Computed values

compound  symmetry  case  functional  remark  volume [Å³/atom]  expt.
LaAu2Ge2  I4/mmm  -  MS0  -  20.4  -
velikite (Cu2HgSnS4)  -  -2% uniaxial strain along [110]  PET-OMat-S (machine-learned potential)  -  21.7  -
RbLiTeCl6  P312  -  r2SCAN+D3(BJ)  -  30.3  -
BaMgPO4F  C2/c  -  HSE  -  13.4  -
Mg2LaCdP3  P6_3/mmc  -  GGA-PBEsol  -  23.4  -
MgCu4In  F-43m  -  rVV10  -  15.0  -
ordered Hf0.5Zr0.5RhAs  P-4m2  -  BEEF-vdW  -  19.0  -
PtSe2Cl6  P-1  -  vdW-DF3-opt2  -  26.2  -
Mg2PbGeAs4  I-4  -  GGA-PBEsol  -  26.8  -
Sn3SeS5  P3m1  +1.5% biaxial strain in the (0001) plane  r2SCAN+D3(BJ)  -  24.0  -
RbMgCl3  Pm-3m  -0.5% biaxial strain in the (110) plane  WC  -  25.1  unstrained RbMgCl3 (P63/mmc): volume = 25.54 Å³/atom (diffraction)
δ-Al3Ni2  -  -  LDA  -  13.0  -
TaWNiCu  Pmmm  -  HSE12  -  13.9  -
GaCl2Br  C2/m  at 3 GPa  PBEsol+D3(BJ)  -  24.1  -
MgPd2Al  Fm-3m  -  GGA-PBEsol  -  14.7  -
MgCd3S3Se  P3m1  -1.2% biaxial strain in the (0001) plane  AM05  -  25.0  -
PdAuZn  Cm  -2.25% biaxial strain in the (001) plane  HSEsol  -  14.6  -
SnGe  P3m1  at 1.5 GPa  PET-OMat-S (machine-learned potential)  -  29.3  -
HgV2O6  C2/m  -  r²SCAN  doubtful  13.3  HgV2O6 (Pbca): volume = 11.69 Å³/atom (293 K, diffraction)
half-Heusler MgPtSb  -  -1% biaxial strain in the (110) plane  r2SCAN-L  -  20.8  -
TiPtZn  P4mm  -  SOGGA  -  14.5  -
zinc-blende GaN  F-43m  -  PBEsol+D4  -  11.2  GaN (P63mc): volume = 11.52 Å³/atom (diffraction)
Ca2Mg3Pd2  C2/m  +1% biaxial strain in the (001) plane  r2SCAN+rVV10  -  22.8  -
GaAl2As2P  Cm  -  rev-vdW-DF2  -  22.4  -